Simulation summary

| compound | symmetry | system | functional | average volume per atom [A^3/atom] | expt. |
|---|---|---|---|---|---|
| BaCuP | P-6m2 | - | rSCAN | 23 | - |
| As<sub>4</sub>Si<sub>3</sub> | P6<sub>3</sub>/m | - | GGA-PBEsol | 24 | - |
| P<sub>2</sub>S<sub>4</sub>TiZr<sub>3</sub> | Pm | - | HSE06+D3(BJ) | 19 | - |
| strontium aluminate | P2<sub>1</sub>/m | - | rigid-ion Morse (force field) | 11 | SrAl2O4 (P21): volume = 13.71 Å³/atom (diffraction) |
| AgCuHfSe<sub>3</sub> | Cmcm | - | GGA-PBEsol | 20 | - |
| CaSnO3 | R-3 | -3% uniaxial strain along [11-20] | CAM-B3LYP | 13 | unstrained CaSnO3 (R-3): volume = 13.29 Å³/atom (diffraction) |
| Cu<sub>2</sub>Se<sub>3</sub>Zr | C2/m | - | PET-OMat-S (machine-learned potential) | 22 | - |
| AgCu<sub>4</sub>In | Cmmm | - | HSE | 14 | - |
| 2H-vanadium ditelluride | - | - | rVV10 | 27 | VTe2 (C2/m): volume = 24.47 Å³/atom (diffraction) |
| anti-CdI2-type dititanium oxide | - | - | MACE-MPA-0 (machine-learned potential) | 12 | - |
| HgMg<sub>3</sub>Te<sub>4</sub> | Amm2 | +2% [001] uniaxial strain | SevenNet-l3i5+D3(BJ) (machine-learned potential) | 34 | - |
| Ni<sub>2</sub>Pt | Cmcm | - | r2SCAN-L | 13 | - |
| CuLa<sub>3</sub>Se<sub>7</sub>Si | P6<sub>3</sub> | - | GGA-PBEsol | 25 | - |
| MgO<sub>3</sub>Zn<sub>2</sub> | P3m1 | (0001) plane strained biaxially by +1% | r²SCAN | 12 | - |
| pyrite iron disulfide | - | - | r²SCAN | 13 | volume = 13.25 Å³/atom (diffraction) |
| V3Mo2 | R-3m | at 3 GPa | PET-OMat-S (machine-learned potential) | 14 | - |
| CdMg<sub>2</sub>Se<sub>4</sub>Zn | R3m | - | MS-PBEl | 27 | - |
| InNiSn | P4/nmm | - | r²SCAN | 19 | - |
| Ge<sub>9</sub>Si | Cm | - | MACE-MPA-0 (machine-learned potential) | 23 | - |
| Ge<sub>2</sub>SiSn | P3m1 | +3% [1-100] uniaxial strain | r²SCAN | 25 | - |
| AsB<sub>4</sub>P<sub>2</sub>Sb | Amm2 | at 2.5 GPa | SCAN+rVV10 | 13 | - |
| LiY4Zn2Al | R-3m | - | SG4 | 23 | - |
| Ga<sub>3</sub>GeSr<sub>2</sub> | Pmm2 | - | r2SCAN+D3(BJ) | 25 | - |
| B1 yttrium nitride | - | (001) plane strained biaxially by +1.5% | HISS | 15 | unstrained YN (Fm-3m): volume = 14.50 Å³/atom (diffraction) |
| Li<sub>4</sub>RaSb<sub>2</sub> | R-3m | (0001) plane strained biaxially by +1% | HSE | 26 | - |
| BaNiBr6 | R-3m | - | PET-MAD-S 1.6 (machine-learned potential) | 29 | - |
| Pb<sub>2</sub>PtS<sub>2</sub>Se | C2/c | - | HSE | 24 | - |
| CaCu<sub>2</sub>Sn<sub>2</sub> | C2/m | -1.5% [001] uniaxial strain | BLYP | 23 | - |
| AlTaW | Fmm2 | - | r²SCAN | 16 | - |
| otavite (cadmium carbonate) | - | - | PET-OMAD-S (machine-learned potential) | 11 | volume = 11.39 Å³/atom (diffraction) |
| Ba3CaTe4 | Cmmm | +2% biaxial strain in the (001) plane | PET-MAD-S 1.6+D3(BJ) (machine-learned potential) | 41 | - |
| Na2MgSnBr6 | R3 | - | MACE-MPA-0 (machine-learned potential) | 31 | - |